Calculated properties

Calculations on MoPt2-type VNi2 with DFT-HSE06 yield a volume of 11.0 Å3/atom. As measured, it has a volume of 11.57 Å³/atom (diffraction).